Ag2HgGeTeSSe2 [P1] by GGA-PBEsol → formation energy per atom -0.15 eV per atom
MgTe [Fm-3m, No. 225] by r²SCAN0 → theoretical energy gap 2.06 eV; vs experiment: MgTe (F-43m): band gap 3.5 eV (quoted in the Experimental column of Table 1)